Calculated properties

PET-OMAD-S (machine-learned potential) predicts that tetragonal KLaSn₂Se₆ (space group P4/mmm, tetragonal) has an elastic constant C11 of 42.53 GPa, an elastic constant C12 of 57.60 GPa, an elastic constant C13 of 28.25 GPa, an elastic constant C33 of 73.04 GPa and an elastic constant C44 of 5.67 GPa.
CHGNet 0.3.0 (machine-learned potential) predicts that orthorhombic HfZrW₂P₄ (space group Pmm2, orthorhombic) ((010) plane strained biaxially by -1.5%) has a volume of 16.1 Å³/atom.
LDA+U gives CuAlCl4 (space group Cmmm) (at 6 GPa) a volume of 17.2 Å³/atom. In the lab, CuAlCl4 (Pna21) at ambient pressure shows a volume of 25.06 Å³/atom (293 K, diffraction).
LDA gives cubic Cs₂TeBrF₆ (space group Fm3̄m, cubic) (constrained to the Cs₂SeBrF₆ lattice) a density of states within about 0.2 eV of the Fermi level of 0.363 states/eV per atom.
PBE predicts that monoclinic V₁₁FeB₈ (space group P2/m, monoclinic) has an energy of formation of -0.70 eV/atom.
r²SCAN gives monoclinic nickel(II) iodide (space group C2/m, monoclinic) a largest spin moment on one atom of 1.411 μB. Measurements on it find an ordered moment of 1.6 μB (for Ni, 4.2 K).
HSE06@PBE predicts that In3AlO6 (space group Cm) has a calculated smallest direct gap of 2.931 eV.
PET-MAD-S 1.6 (machine-learned potential) predicts that cubic NaKGeF₆ (space group F4̄3m, cubic) has a shear modulus (Hill average) of 21.49 GPa, a Young's modulus (Hill average) of 54.54 GPa, an elastic constant C11 of 81.34 GPa, an elastic constant C12 of 18.28 GPa and an elastic constant C44 of 16.56 GPa.
MACE-MPA-0 (machine-learned potential) predicts that Fe3Co2Ni2 (space group Cm) (+1.5% biaxial strain in the (010) plane) has a volume of 11.7 Å³/atom.
GW (G0W0@PBE) gives orthorhombic SnSiO₄ (space group Cmmm, orthorhombic) a calculated smallest direct gap of 3.704 eV.
PBEsol gives rhombohedral Ta₃MoO₆ (space group R3, rhombohedral) (+1% strain along the [0001] axis, no transverse cell relaxation) a mean distance to the nearest neighbour of 2.098 Å, a shortest distance from Mo to its first shell of neighbours of 2.125 Å and a longest distance from Mo to its first shell of neighbours of 2.154 Å.
PBE predicts that rh-indium(III) oxide has a density of 6.963 g/cm³, a mean distance to the nearest neighbour of 2.156 Å, a lattice constant a of 5.575 Å, a lattice constant c of 14.76 Å and a mean distance from the In site to its 6 nearest neighbours of 2.222 Å. As measured, it has a density of 7.3115 g/cm³ (α, corundum) and a = 5.483, c = 14.493 Å (powder XRD).
PBE gives tetragonal Sr₂HfZrO₆ (space group P4mm, tetragonal) (remark: doubtful) a hole mass (harmonic mean over directions) of 1.266 m_e.
optB88-vdW predicts that orthorhombic NbTi₃C₂Si₂ (space group Pmm2, orthorhombic) has a volume of 14.1 Å³/atom.
r²SCAN predicts that monoclinic BaSrCoO₃ (space group C2/c, monoclinic) has a net moment of 0.00 μB/atom.
PBE predicts that rhombohedral Hf₂Zr₃O₁₀ (space group R3̄m, rhombohedral) has a lattice constant a of 3.606 Å, a lattice constant c of 44.17 Å, a density of 7.918 g/cm³ and a mean distance to the nearest neighbour of 2.200 Å.
PBEsol predicts that rhombohedral In₂Ga₃P₅ (space group R3m, rhombohedral) has an energy of formation of -0.29 eV/atom.
PBEsol predicts that rhombohedral Na₂Hf₃Cl₈ (space group R3m, rhombohedral) (+4.5% biaxial (112̄0) strain at constant perpendicular cell length) (remark: doubtful: the gap is so narrow that the bands may be inverted) has a hole mass (harmonic mean over directions) of 1.763 m_e.
PBEsol predicts that Co (space group Fm-3m) has an elastic constant C12 of 200.5 GPa, an elastic constant C44 of 169.1 GPa and a largest spin moment on one atom of 1.639 μB. In experiments on it, the C12 is 160 GPa (298 K) and the C44 is 92 GPa (298 K). In experiments on Co (cubic close-packed (fcc), nanocrystalline, Fm-3m), the ordered moment is 1.8 μB (film, 21.6 nm, for Co, 300 K, SQUID magnetometry).
GFN1-xTB (tight binding) gives α-silicon nitride (uniaxially strained by -3% along [11̄00]) a calculated smallest direct gap of 5.330 eV. As measured, unstrained Si3N4 (P31c) has an optical gap of 5.6 eV (powder, diffuse reflectance edge).
LDA predicts that SnO2 (space group P6422) has a volume of 22.2 Å³/atom. Experiment gives SnO2 (P42/mnm) a volume of 11.92 Å³/atom (diffraction).
r²SCAN gives orthorhombic zirconium(IV) sulfide (space group Pca2₁, orthorhombic) (uniaxially strained by +0.75% along [100]) a hole mass (harmonic mean over directions) of 0.411 m_e, an energy relative to the unstrained cell of 0.538 meV/atom and a uniaxial stress, positive in tension of 1.129 GPa.
r²SCAN predicts that D019 Ti3Sn (space group P63/mmc) has a lattice constant a of 5.891 Å, a lattice constant c of 4.752 Å, a density of 6.099 g/cm³ and a mean distance to the nearest neighbour of 2.917 Å. Experiment gives it a = 5.9 Å (Ni3Sn type) and a density of 6 g/cm³.
MACE-MPA-0 (machine-learned potential) predicts that tetragonal Cd₂SSe (space group P4̄m2, tetragonal) ((110) plane strained biaxially by +1.5%) has an energy relative to the unstrained cell of 1.325 meV/atom and a mean in-plane stress, positive in tension of 0.496 GPa.